compound & space group & theory & formation energy from the elements [eV/atom] & experimental value \\
\hline
U2SiO8·2H2O & Fddd, #70 & r2SCAN & -2.4 & formation enthalpy = -4045 kJ/mol for U2SiH4O10 (at 298 K, by oxide melt solution calorimetry) \\
Nb3Te2Se4 & P3m1, #156 & r2SCAN+rVV10 & -0.8 & - \\
KCaPdF6 & Imma & r2SCAN & -2.8 & - \\
Cs-Na-Au compound CsNaAu & I4/mmm, #139 & r2SCAN & -0.3 & - \\
Ba3GeAs4 & Pnma & r2SCAN+rVV10 & -1.1 & - \\
manganese scandium plutonium oxide MnSc2PuO8 & Cmmm, #65 & r2SCAN & -2.9 & - \\
Sb3SeI4Cl3 & P3m1, #156 & r2SCAN+rVV10 & -0.6 & - \\
cryolite-type sodium hexafluoroscandate & - & r2SCAN & -3.5 & - \\